Calculated properties

cubic ZrO₂ (Fm3̄m) by DFT (PBEsol) => cell volume per atom 11 A^3/atom; vs expt.: volume 11.34 Å³/atom (diffraction)
Ni₂B (I4/mcm), +1% equibiaxial strain in (110) by DFT (PBE) => unit cell dimension a 4.981 Å, c lattice constant 4.307 Å, calculated density 7.970 g cm⁻³, average nearest-neighbor distance 2.135 Å, minimum first-shell coordination distance d_min of B 2.128 Å, distance from boron to the furthest atom in its first coordination sphere 2.153 Å; vs expt.: unstrained Ni2B (CuAl2 type (C16), I4/mcm): a = 4.98, c = 4.24 Å; unstrained Ni2B (I4/mcm): density 8.03 g/cm³ (X-ray)
CdHgSeTe (P3m1), uniaxial strain ∥ [0001]: -1.5%, transverse dimensions constant by DFT (PBEsol) => frequency of the lowest Γ-point optical mode (negative values denote imaginary frequencies) 23.52 cm⁻¹
TaWCN (Pmm2), +3% [001] uniaxial strain by DFT (PBE) => unit cell dimension a 2.860 Å, length of lattice vector b 2.929 Å, c lattice constant 5.252 Å, calculated density 14.75 g cm⁻³, average nearest-neighbor distance 2.215 Å, minimum first-shell coordination distance d_min of Ta 2.249 Å
WMo (R3̄m) by vdW-DF2 => near-Fermi-level density of states (DOS, window half-width ≈ 0.4 eV) 0.621 states/eV per atom, energy difference ΔE with respect to the Cmmm ordered configuration -2.076 meV/atom
In2Se (I4/mmm), on the lattice of Ag2Se by PBE+D3(BJ) => frequency of the lowest Γ-point optical mode (negative values denote imaginary frequencies) 144.1 cm⁻¹
CSi9 (I-4) by DFT (r2SCAN) (remark: doubtful) => electron effective mass m* 0.27 m_0
CdCuO₂ (P4/mmm) by DFT (LDA) => near-Fermi-level density of states (DOS, window half-width ≈ 0.2 eV) 0.185 states/eV per atom, Fermi-surface average of v_F 6.290 10⁵ m/s
orthorhombic BaF₂ (Pnma) by DFT (PBE) => hole effective mass (harmonic mean over directions) 2.590 m_0
Au₄Zn (R3̄m), -2.4% equibiaxial strain in (0001) by DFT (PBE) => unit cell dimension a 2.859 Å, c lattice constant 35.98 Å, calculated density 16.69 g cm⁻³, average nearest-neighbor distance 2.795 Å, minimum first-shell coordination distance d_min of Zn 2.752 Å, distance from zinc to the furthest atom in its first coordination sphere 2.859 Å
Rb2S3 (Cmc21) by GLLB-SC => hole effective mass (harmonic mean over directions) 3.557 m_0
Ga2Al2P3As (Pm), +3.6% uniaxial strain along [100], other dimensions held by DFT (PBEsol) => calculated minimum direct band gap 1.212 eV
KHClF (Ima2) by DFT (PBEsol) (remark: doubtful) => hole effective mass (harmonic mean over directions) 2.249 m_0
SiSn (P-3m1) by TPSS (remark: doubtful) => near-Fermi-level density of states (DOS, window half-width ≈ 0.2 eV) 0.280 states/eV per atom
Sr₂ScNbO₆ (Amm2), +3% equibiaxial strain in (010) by DFT (PBEsol) (remark: doubtful) => electron effective mass m* 1.07 m_0
Y₃Sc₂AlN₆ (Cm), +0.8% equibiaxial strain in (100) by DFT (PBEsol) => calculated minimum direct band gap 0.445 eV
BaAg2SnSe4 (I222) by DFT (PBE) => unit cell dimension a 7.149 Å, length of lattice vector b 7.715 Å, c lattice constant 8.588 Å, calculated density 5.522 g cm⁻³, average nearest-neighbor distance 2.682 Å; vs expt.: a = 7.116, b = 7.499, c = 8.337 Å (on the paper's own axes), density 5.941 g/cm³ (orthorhombic, X-ray density)
WCo₂Al (P4/mmm), constrained to the NbCo₂Al lattice by DFT (PBE) (remark: without LO-TO splitting) => top zone-centre optical mode 321 cm⁻¹
BaTiO₃ (Amm2) by MACE-MPA-0 (machine-learned potential) => cell volume per atom 13 A^3/atom; vs expt.: volume 12.87 Å³/atom (diffraction)
Fe₄Ni₃ (Immm) by SevenNet-l3i5 (machine-learned potential) (remark: without LO-TO splitting) => top zone-centre optical mode 241 cm⁻¹
NbMo3N4 (P-6m2), +2% biaxial strain in the (10-10) plane, other dimensions held by PET-OMat-S (machine-learned potential) => E(ε) − E(0) 20.79 meV/atom, mean in-plane normal stress in the tension-positive convention 15.29 GPa
TiN (P-6m2) by DFT (PBEsol) => total magnetic moment per atom 0.2 μB per atom
Al₄AsPSb₂ (Pm), at p = 1.5 GPa by HSE06@PBE => calculated energy band gap 1.3 eV
HfSnTiN₃ (P3m1) by DFT (r2SCAN) => cell volume per atom 13 A^3/atom
Cd₅S₃Se₂ (R3m), +2% equibiaxial strain in (0001) by DFT (PBEsol) => calculated minimum direct band gap 0.636 eV
NbVO₅ (Pmn2₁), -3% [010] uniaxial strain by DFT (r2SCAN) => uniaxial stress (tension positive) -5.130 GPa
CdZnTe₂ (P3m1) by Stillinger-Weber (force field) (remark: without LO-TO splitting) => top zone-centre optical mode 265 cm⁻¹
CrCS (Pmn2₁), +0.8% equibiaxial strain in (001) by DFT (PBEsol) => cell volume per atom 11 A^3/atom
InB₂N₃ (C2/m) by DFT (LDA) => near-Fermi-level density of states (DOS, window half-width ≈ 0.4 eV) 0.086 states/eV per atom
MgZnO₂ (Pm), +1% equibiaxial strain in (001) by rigid-ion Morse (force field) => cell volume per atom 9 A^3/atom
Ga3As2Sb (I-4m2) by PBE+D3(BJ) => formation energy per atom -0.2 eV per atom
Li₈TaO₆ (R3̄) by PET-OMat-S (machine-learned potential) (remark: without LO-TO splitting) => top zone-centre optical mode 677 cm⁻¹